{"formula": "Ga2S3 (gallium sesquisulfide)", "sg": "R-3c, rhombohedral", "xc": "PBEsol", "lattice constant a [Å]": 6.126, "lattice constant c [Å]": 16.57, "density [g/cm³]": 4.359, "experiment": "Ga2S3 (Cc): density = 3.7 g/cm³"}
{"formula": "CdSnO3 (cadmium metastannate)", "sg": "C2/m, monoclinic", "case": "-1% isotropic strain within the (010) plane", "xc": "PBE", "lattice constant a [Å]": 13.83, "lattice constant b [Å]": 3.358, "lattice constant c [Å]": 6.433, "density [g/cm³]": 6.437, "mean distance to the nearest neighbour [Å]": 2.063, "shortest distance from Cd to its first shell of neighbours [Å]": 2.151, "experiment": "unstrained CdSnO3 (perovskite type, Pnma): density = 7.615 g/cm³ (X-ray cell volume)"}
{"formula": "MoS4W", "sg": "P-6m2, hexagonal", "case": "+1.2% isotropic strain within the (0001) plane", "xc": "PBE+D3(BJ)", "lattice constant a [Å]": 3.189, "lattice constant c [Å]": 12.05, "density [g/cm³]": 6.384, "mean distance to the nearest neighbour [Å]": 2.411, "shortest distance from S to its first shell of neighbours [Å]": 2.408, "longest distance from S to its first shell of neighbours [Å]": 2.415}
{"formula": "FeNi9Pt2", "sg": "P4/mmm, tetragonal", "case": "+1% isotropic strain within the (110) plane", "xc": "PBEsol", "lattice constant a [Å]": 3.571, "lattice constant c [Å]": 10.78, "density [g/cm³]": 11.77, "mean distance to the nearest neighbour [Å]": 2.484, "shortest distance from Pt to its first shell of neighbours [Å]": 2.504, "longest distance from Pt to its first shell of neighbours [Å]": 2.587}
{"formula": "GeSi7", "sg": "P-43m", "xc": "PBE", "lattice constant a [Å]": 5.500, "density [g/cm³]": 2.687, "mean distance to the nearest neighbour [Å]": 2.377}
{"formula": "AlGaSb2", "sg": "P3m1, trigonal", "case": "uniaxial strain ε = +1.5% along [11-20]", "xc": "PBEsol", "lattice constant a [Å]": 4.328, "lattice constant c [Å]": 21.36, "density [g/cm³]": 4.845, "mean distance to the nearest neighbour [Å]": 2.656, "shortest distance from Al to its first shell of neighbours [Å]": 2.658, "longest distance from Al to its first shell of neighbours [Å]": 2.682}
{"formula": "Fe2O6SrZr", "sg": "R32, rhombohedral", "xc": "PBEsol", "lattice constant a [Å]": 5.362, "lattice constant c [Å]": 12.78, "density [g/cm³]": 6.050, "mean distance to the nearest neighbour [Å]": 1.985}
{"formula": "MgP4Rh6", "sg": "P-6m2, hexagonal", "xc": "PBEsol", "lattice constant a [Å]": 6.991, "lattice constant c [Å]": 3.516, "density [g/cm³]": 8.543, "mean distance to the nearest neighbour [Å]": 2.404, "experiment": "a = 7.029, c = 3.519 Å (X-ray diffraction)"}
{"formula": "tetragonal calcium titanium oxide perovskite", "case": "-1.2% isotropic strain within the (001) plane", "xc": "r2SCAN", "lattice constant a [Å]": 5.308, "lattice constant c [Å]": 7.856, "density [g/cm³]": 4.080, "mean distance to the nearest neighbour [Å]": 2.036, "shortest distance from Ti to its first shell of neighbours [Å]": 1.932, "longest distance from Ti to its first shell of neighbours [Å]": 1.964, "experiment": "unstrained CaTiO3 (perovskite, Pnma): density = 4 g/cm³ (specific gravity); unstrained CaTiO3 (tetragonal I4/mcm): a = 5.498, c = 7.783 Å (high-temperature phase, above 1498 K transition)"}
{"formula": "WTe2 (tungsten telluride)", "case": "two-dimensional crystal", "xc": "PBEsol", "lattice constant a [Å]": 3.488, "mean distance to the nearest neighbour [Å]": 2.708, "height between the outermost atoms [Å]": 3.622, "shortest distance from Te to its first shell of neighbours [Å]": 2.708, "longest distance from Te to its first shell of neighbours [Å]": 2.708}
{"formula": "LiScF4 (lithium scandium tetrafluoride)", "sg": "R-3m, rhombohedral", "case": "at p = 7.5 GPa", "xc": "PBE", "lattice constant a [Å]": 3.645, "lattice constant c [Å]": 16.27, "density [g/cm³]": 3.403, "mean distance to the nearest neighbour [Å]": 2.069, "shortest distance from Sc to its first shell of neighbours [Å]": 1.966, "longest distance from Sc to its first shell of neighbours [Å]": 2.173}
{"formula": "GeSi9C2", "sg": "Pm", "case": "+1% uniaxial strain along [100]", "xc": "PBEsol", "lattice constant a [Å]": 6.333, "lattice constant b [Å]": 3.534, "lattice constant c [Å]": 8.758, "density [g/cm³]": 2.960, "mean distance to the nearest neighbour [Å]": 2.089, "shortest distance from C to its first shell of neighbours [Å]": 1.915}